* Ag$_{2}$CdSnSTe$_{3}$ (Cm), uniaxial [010] strain of -1%: HSE06 hybrid DFT calculated lowest direct bandgap 0.398 eV
* BaSrTe$_{2}$ (P4/mmm), uniaxial [001] strain of +1%: GLLB-SC calculated lowest direct bandgap 3.363 eV
* Mg$_{3}$STe$_{2}$ (P$\bar{3}$m1), +2% (10$\bar{1}$0) biaxial strain, out-of-plane dimension fixed: mTASK calculated lowest direct bandgap 3.310 eV
* GaAlB$_{3}$N$_{5}$ (R3m), (0001)-plane biaxial strain: +0.75%: DFT-LDA calculated lowest direct bandgap 3.622 eV
* CsRb$_{2}$Na$_{3}$As$_{2}$ (R$\bar{3}$m): HSE06 hybrid DFT calculated lowest direct bandgap 0.745 eV
* Li2LaGaO4 (I-42m): HSE06 hybrid DFT calculated lowest direct bandgap 6.090 eV, m$_{h}$* (harmonic average over directions) 1.688 m_e
* ScGaN$_{2}$ (P4/nmm), in the unit cell of ScInN$_{2}$: HSE06 hybrid DFT (remark: doubtful: a control may not isolate what it is meant to, or may not be quite as described) calculated lowest direct bandgap 1.874 eV
* KBaSb (F$\bar{4}$3m): N12-SX calculated lowest direct bandgap 2.006 eV
* In2AlP2As (Cm), at 2 GPa: HSE06 hybrid DFT calculated lowest direct bandgap 1.784 eV
* LuTaO$_{4}$ (Cmc2$_{1}$): HSE06 hybrid DFT calculated lowest direct bandgap 5.482 eV
* monoclinic Cu2SiS3 (Cc), +3.6% shear strain between [010] and [100]: HSE06 hybrid DFT calculated lowest direct bandgap 2.505 eV, E(ε) − E(0) 2.767 meV/atom, tangential stress 1.381 GPa [observed: unstrained Cu2SiS3 (Cc): band gap = 2.56 eV (powder)]
* YLuV$_{2}$O$_{8}$ (I$\bar{4}$): DD-RSH-CAM calculated lowest direct bandgap 5.490 eV
* HfRhBi (F$\bar{4}$3m), in the unit cell of HfRhSb: HSE06 hybrid DFT calculated lowest direct bandgap 1.226 eV
* InN (F-43m), -2.4% biaxial strain in the (001) plane: HSE06 hybrid DFT calculated lowest direct bandgap 0.471 eV [observed: unstrained InN (zincblende, F-43m): band gap = 0.61 eV (direct)]
* CsZn2BO3Cl2 (R32), biaxially strained by -1% in the (0001) plane: HSE06 hybrid DFT calculated lowest direct bandgap 5.963 eV, E(ε) − E(0) 1.446 meV/atom, avg. in-plane stress (+ = tension) -0.986 GPa
* LaGaSeS (Pm): LC-ωPBE+SOC calculated lowest direct bandgap 5.887 eV